Cr2Al4Mn3O12 in I41/amd, #141
functional: r2SCAN+U
density: 4.43 g/cm³
energy above competing phases: 1 meV/atom

InKTe2 in I-42d, #122
functional: r2SCAN+rVV10
volume: 39 Å³ per atom
measured: InKTe2 (I4/mcm): volume 33.53 Å³/atom (diffraction)

Y4N2SeS2 in C2/m, #12
functional: r2SCAN, on the structure from r2SCAN, of the electrons alone, at long wavelengths
refractive index in r2SCAN: 2.442
birefringence in r2SCAN: 0.072

Nb3Sr2RbO10 in P4/mmm, #123
functional: DFT (PBE)
formation energy: -2.8 eV per atom

Bi2MgSrCs2 in Pmc21, #26
functional: r2SCAN+rVV10
net magnetic moment: 0.0 μB per atom

NbCo2CsO6 in C2/m, #12
functional: r2SCAN+rVV10
volume: 15 Å³ per atom

PdTl2Cl6 in Fm-3m, #225
functional: an optimally tuned hybrid (PBE-based, with a spin-orbit correction)
calculated excess of the least direct gap over the band gap, by the optimally tuned hybrid: 0.00 eV

BaNi3As3 in Pm-3n
functional: DFT (r2SCAN)
volume: 20 Å³ per atom